Computed values

| Formula | Symmetry | Functional | Atomic volume [Å³/atom] | lab value |
|---|---|---|---|---|
| ordered GaP0.5As0.25Sb0.25 | Cm | GFN1-xTB (tight binding) | 24.3 | - |
| hcp Nb | - | LAK | 19.8 | Nb (Im-3m): volume = 17.98 Å³/atom (diffraction) |